1. AgPbSeF [P4/nmm], (001) in-plane biaxial strain of +2%: DFT-r2SCAN volume 20.5 Å³/atom
2. Bi₂Si₃O₉ [P6₃/m], P = 4 GPa: DFT-PBEsol volume 13.0 Å³/atom
3. HfZr₂S₆ [P-3m1]: MACE-MPA-0 (machine-learned potential) volume 18.4 Å³/atom
4. Hf₄N [Cmce]: MACE-MPA-0 (machine-learned potential) volume 18.5 Å³/atom
5. Hf₂SSeTe₂ [Pmm2], P = 1 GPa: BEEF-vdW volume 28.8 Å³/atom
6. Ta₄Mo₃ [I4/mmm], uniaxial strain ∥ [100]: -1%: DFT-PBEsol volume 16.4 Å³/atom
7. BeCu2SiS4 [Aem2]: DFT-PBEsol volume 16.3 Å³/atom
8. HfMnCoPt [Pmmm], (001) in-plane biaxial strain of -1%: MACE-MPA-0 (machine-learned potential) volume 14.7 Å³/atom
9. SiN₂ [Pa-3], (001) in-plane biaxial strain of +1.2%: GFN1-xTB (tight binding) volume 7.9 Å³/atom
10. Sc₂Ti₂O₇ [Fd-3m], P = 8 GPa: rigid-ion Morse (force field) volume 10.7 Å³/atom
11. Cu2HfTe3 [C2/m], -3.6% uniaxial strain along [100]: DFT-PBEsol volume 23.3 Å³/atom [experimental value: unstrained Cu2HfTe3 (C2/m): volume 24.42 Å³/atom (diffraction)]
12. vanadium [Pm-3n]: OFR2 volume 13.4 Å³/atom [experimental value: V (Im-3m): volume 13.78 Å³/atom (diffraction)]
13. HfTiPtS₆ [Cm]: r2SCAN+rVV10 volume 20.4 Å³/atom
14. Nb4Mo2Si3Ge [Immm]: r2SCAN+D3(BJ) volume 15.3 Å³/atom
15. tantalum trisulfide [Cmcm]: HSE06+D3(BJ) volume 17.2 Å³/atom [experimental value: TaS3 (P21/m): volume 18.56 Å³/atom (diffraction)]
16. Ni3ZnO7 [R-3], +1% biaxial strain in the (0001) plane: DFT-PBEsol volume 10.1 Å³/atom
17. Sr₃B₂O₆ [R-3c]: MS1 volume 13.9 Å³/atom [experimental value: volume 13.48 Å³/atom (diffraction)]
18. Cu₂SiSe₃ [Cc], (010) in-plane biaxial strain of -2.4%: DFT-r2SCAN volume 20.1 Å³/atom
19. γ-manganese(II) sulfide [P6₃mc], P = 2 GPa: mBEEF (remark: not the ground state) volume 22.0 Å³/atom [experimental value: MnS (F-43m) at ambient pressure: volume 21.95 Å³/atom (diffraction)]
20. IrAu₃ [Pm-3m]: DFT-r2SCAN volume 16.6 Å³/atom
21. SiHBr₃ [P6₃]: HSE06+D3 volume 33.0 Å³/atom
22. La₂Pd₄CuGa₃ [P-4m2]: DFT-PBEsol volume 18.8 Å³/atom
23. TiV₃Pb₂Ge₂ [P3m1]: PET-OMat-S (machine-learned potential) volume 18.9 Å³/atom
24. InGa2AlAs4 [Pm], -0.75% uniaxial strain along [100]: DFT-r2SCAN volume 24.1 Å³/atom
25. FePd4In5 [P4/mmm]: BEEF-vdW volume 18.2 Å³/atom
26. BiTeSe₃ [P2₁/m], P = 1.5 GPa: BEEF-vdW volume 31.5 Å³/atom
27. ordered InSb₀.₅As₀.₅ [P-6m2], P = 3 GPa: DFT-PBEsol volume 24.2 Å³/atom
28. Mn₂Ge [P6₃/mmc], (0001) in-plane biaxial strain of +2.25%: CHGNet 0.3.0 (machine-learned potential) volume 13.4 Å³/atom
29. C₄Te₆ [P2₁/c], P = 2 GPa: SCAN+rVV10 volume 24.2 Å³/atom
30. spinel cadmium aluminate, P = 4 GPa: DFT-PBEsol volume 10.3 Å³/atom
31. Sn₁₃C [I-4m2], P = 2 GPa: PET-MAD-S 1.6 (machine-learned potential) volume 30.8 Å³/atom
32. TiMo₂Si₂C₅ [P3m1]: DFT-r2SCAN volume 11.9 Å³/atom